First-principles data

LuAgCuAl (#216) by HSE -> density of states within about 0.2 eV of the Fermi level 0.270 states/eV per atom, mean Fermi velocity 8.679 10⁵ m/s
CoCuAl6 (P-6m2) by SCAN (remark: doubtful) -> density of states within about 0.2 eV of the Fermi level 0.364 states/eV per atom
GdScSi (#139) by PET-OMat-S (machine-learned potential) -> energy of formation -0.65 eV/atom
Ag₃Ge (#59) by BEEF-vdW (remark: doubtful: it includes the strain energy of another functional's geometry) -> energy of formation 0.11 eV/atom
ZnN₆ (#5), +1.6% (010) biaxial strain by HSE -> calculated band gap 5.08 eV
CoS₂O₇ (#2) by AM05 -> largest spin moment on one atom 2.606 μB
Sc₄BiTe₃ (#47) by HSE -> calculated band gap 0.00 eV
CaZnCdSeO₆ (#146) by MACE-MPA-0 (machine-learned potential) -> lowest optical phonon at the zone centre (negative if imaginary) 73.71 cm⁻¹
C₂₂H₁₂S₂ (#4), shear strain of +3% between the [010] and [100] directions by PBEsol+D3(BJ) (remark: doubtful: the cells may differ in a second way, such as a distortion that only some of them made, so their differences needn't come from the stated change) -> hole mass (harmonic mean over directions) 1.524 m_e
Ca₂Au₅Al₂ (#123) by optPBE-vdW -> volume 21.0 Å³/atom
Nb₄VB₆ (#65) by PET-MAD-S 1.6 (machine-learned potential) -> shear modulus (Hill average) 183.6 GPa, Young's modulus (Hill average) 431.7 GPa, Poisson's ratio (Hill average) 0.176, longitudinal speed of sound in a polycrystal 8.164 km/s, transverse speed of sound in a polycrystal 5.119 km/s, elastic Debye temperature 766.3 K
MgTiRh4Zn2 (P4/mmm), +2.4% shear strain between [100] and [001] by r²SCAN -> calculated band gap 0.00 eV
ScTlS₂ (#166) by GGA-PBEsol (remark: without LO-TO splitting) -> top optical phonon 310 cm-1
SrPtTeO6 (P312) by N12 -> hole mass (harmonic mean over directions) 3.182 m_e, shear modulus (Hill average) 49.41 GPa, Young's modulus (Hill average) 128.2 GPa, elastic constant C11 226.2 GPa, elastic constant C12 110.9 GPa
cubic BaTiO3 (Pm-3m) by PET-MAD-S 1.6 (machine-learned potential) -> volume 12.7 Å³/atom; vs experiment: volume = 12.86 Å³/atom (diffraction)
CsK₂AsO₄ (#121), uniaxial ε_[110] = +1%, ε_⊥ = 0 by GGA-PBEsol -> mean electron mass 0.43 m_e